According to B3PW91, h-BN (P63/mmc) has a calculated minimum vertical band gap of 6.321 eV. When BN (hexagonal (h-BN), P63/mmc) is measured, the smallest direct gap is 6.4 eV (film, 300 K, photocurrent spectroscopy).